First-principles data

Calculations on Ni3Si7P10 (Pmm2) with a learned potential, at 300 K with vibrations, on a structure that the potential relaxed and DFT didn't yield a mean atomic volume at T = 300 K from a machine-learned force field with lattice vibrations of 17.25 Å³/atom.
With r2SCAN meta-GGA, we obtain for MgPtSn (F-43m) a density of 8.99 g/cm^3, a decomposition energy (negative if stable) of -36 meV atom⁻¹, a cohesive energy of 4.28 eV/atom and a total DOS at the Fermi energy of 0.41 per eV per atom.
In the lab, TlF (Pma2) shows a volume of 21.63 Å³/atom (diffraction). Calculations on TlF (P4̄2₁m, tetragonal) with r2SCAN+rVV10 yield a mean atomic volume of 20.4 Å³/atom.
With r2SCAN meta-GGA, we obtain for Th₄Si₃Te₂ (R3̄m, rhombohedral) a density of 8.50 g/cm^3, a decomposition energy (negative if stable) of 2 meV atom⁻¹, a cohesive energy of 5.76 eV/atom and a total DOS at the Fermi energy of 0.46 per eV per atom.